Calculated properties

We ran DFT (PBEsol) on Al2W2O7 [C2/m] and found that its volume is 10.8 Å³/atom.
We ran HSE06+D3 on AsF3 [Ama2] and found that its onset of strong absorption (10 per μm) is 7.258 eV, its reflectance at 589 nm is 3.679 %, its refractive index at 589 nm is 1.475, its extinction coefficient at 589 nm is 0.000, its refractive index at 193 nm is 1.737 and its extinction coefficient at 193 nm is 0.000.
When RhMn3 [P-4m2] (strained +5.4% in shear between [001] and [110]) is calculated with PBEsol+DMFT, the largest lasting moment of a d shell in the paramagnet is 1.761 μB, the largest instantaneous moment of a d shell is 2.648 μB and the mass enhancement of the quasiparticles is 3.781.
We ran TPSS on TaBiSr2O6 [Fm-3m] and found that its volume is 15.7 Å³/atom.
We ran SevenNet-l3i5 (machine-learned potential) on GaFe6Si [P-6m2] and found that its energy of formation is -0.23 eV/atom.
We ran PET-OMat-S (machine-learned potential) on PtCo2Mo [I4/mmm] and found that its volume is 13.1 Å³/atom.
We ran rVV10 on C12H12S4 [P2_1/c] (P = 4 GPa) and found that its volume is 8.7 Å³/atom. As measured, C12H12S4 (P21/c) at ambient pressure has a volume of 10.66 Å³/atom (296 K, diffraction).
We ran SevenNet-0 (machine-learned potential) on Fe4RuTi5 [P4/mmm] (ε_[110] = +2.4%, uniaxial) and found that its energy relative to the unstrained cell is 1.686 meV/atom and its uniaxial stress, positive in tension is 1.623 GPa.
When Sn3Au3CoIn2 [P3m1] (using the In2AgAu3Sn3 cell parameters) is calculated with vdW-DF2, the calculated band gap is 0.00 eV.
We ran r²SCAN+D3(BJ) on GaAs5Se6Te3 [P3m1] ((0001)-plane biaxial strain: +3%) and found that its calculated band gap is 0.33 eV.
We ran HSE06 hybrid DFT on MgSO [Imm2] and found that its calculated smallest direct gap is 2.978 eV.
We ran mTASK on Kr [Im-3m] and found that its mean electron mass is 0.54 m_e. Experiment gives Kr (solid, Fm-3m) an electron mass of 0.5 m_e (from Wannier series of methyl iodide impurity, impurity absorption spectra).